Computed values

1. W<sub>2</sub>GeC (P6<sub>3</sub>/mmc): HSE03 (remark: without LO-TO splitting) maximum zone-center phonon frequency (no LO-TO splitting) 646 cm-1
2. MgGaIrCa (R3m): DFT-PBEsol bulk elastic modulus 56 GPa
3. ordered Cs<sub>0.25</sub>Rb<sub>0.5</sub>K<sub>0.25</sub>I (Cmmm): PET-MAD-S 1.6 (machine-learned potential) ΔE<sub>f</sub> -1.9 eV per atom
4. InSe (C2/m), -4.5% uniaxial strain along [001], other dimensions held: HSE06+D3 (remark: without LO-TO splitting) maximum zone-center phonon frequency (no LO-TO splitting) 233 cm-1 [expt.: unstrained InSe (gamma (layered), R3m): highest zone-centre phonon = 227 cm⁻¹ (Raman)]
5. ordered LiGa<sub>0.5</sub>Al<sub>0.5</sub>O<sub>2</sub> (I-4): DFT-PBEsol ε(0) 7
6. ordered Zn<sub>0.5</sub>Hg<sub>0.5</sub>Se<sub>0.25</sub>S<sub>0.75</sub> (P1): DFT (r2SCAN) lowest optical-branch frequency at the BZ center (negative for an imaginary mode) 24.25 cm-1
7. LaPtGe3 (I4mm), +3% uniaxial strain along [001]: DFT-PBEsol (remark: without LO-TO splitting) maximum zone-center phonon frequency (no LO-TO splitting) 234 cm-1
8. Al<sub>3</sub>GaN<sub>3</sub>P (Amm2), -0.5% uniaxial strain along [010]: hybrid DFT (HSE06) theoretical minimum vertical band gap 0.404 eV
9. ScKPo<sub>2</sub> (P6<sub>3</sub>/mmc): DFT (r2SCAN) ΔE<sub>f</sub> -1.2 eV per atom
10. PtSSe (C2/m), +2.4% biaxial strain in the (100) plane: DFT (LDA) theoretical band-gap energy 0.4 eV
11. GaAsO<sub>3</sub> (R3m): DFT (r2SCAN) ΔE<sub>f</sub> -1.6 eV per atom
12. RhBaAsO<sub>6</sub> (P312): DFT-PBEsol elastic stiffness constant C<sub>44</sub> 35.56 GPa, highest spin moment of any atom 0.891 μB, ν<sub>H</sub> 0.325, polycrystalline P-wave velocity 5.468 km s⁻¹, transverse sound velocity v<sub>t</sub> of the polycrystalline aggregate 2.787 km s⁻¹, elastic Debye temperature θ<sub>D</sub> 384.5 K
13. ordered BaGa<sub>1.5</sub>Al<sub>0.5</sub> (Cm): DFT-PBEsol theoretical density 5.362 g/cm^3, nearest-neighbor distance averaged over all atoms 2.853 Å, lattice constant a 11.36 Å, cell length b 4.408 Å, c 7.858 Å, lattice parameter β (conventional cell) 126.4 degrees
14. BiIrTi (F-43m), at 2 GPa: DFT-PBEsol lowest optical-branch frequency at the BZ center (negative for an imaginary mode) 168.6 cm-1
15. PtTi<sub>3</sub> (Pm-3n), at 1.5 GPa: DFT (LDA) electronic DOS in a window of about ±0.2 eV centered on the Fermi energy 1.172 states/eV per atom
16. YAlF6 (Fm-3m): DFT-PBEsol (remark: without LO-TO splitting) maximum zone-center phonon frequency (no LO-TO splitting) 649 cm-1
17. LiAlTe2O8 (C2/m): DFT-PBEsol conduction-band effective mass 0.42 m_0
18. AgPtCd<sub>2</sub> (Pmmm): HISS electronic DOS in a window of about ±0.2 eV centered on the Fermi energy 0.264 states/eV per atom, mean carrier speed at the Fermi energy 11.73 10⁵ m/s
19. Cu<sub>3</sub>CsS<sub>2</sub> (P-3m1): DFT-PBEsol theoretical band-gap energy 1.5 eV
20. InZnCsBr<sub>6</sub> (P312): hybrid DFT (HSE06) theoretical band-gap energy 4.0 eV
21. Li<sub>3</sub>As (Fm-3m): rMS-RPBEl V/N 15 Å³/atom [expt.: Li3As (P63/mmc): volume = 16.27 Å³/atom (diffraction)]
22. Cu<sub>2</sub>SrO<sub>2</sub> (I4<sub>1</sub>/amd), +0.8% uniaxial strain along [110]: rigid-ion Morse (force field) (remark: doubtful: it relaxed to a cell whose proportions differ from the given one's by over 8%) V/N 14 Å³/atom
23. GaZnTiHf (I-4m2): rev-vdW-DF2 electronic DOS in a window of about ±0.2 eV centered on the Fermi energy 0.796 states/eV per atom, mean carrier speed at the Fermi energy 3.422 10⁵ m/s
24. ScLaZnIn (F-43m): r²SCAN+SOC V/N 25 Å³/atom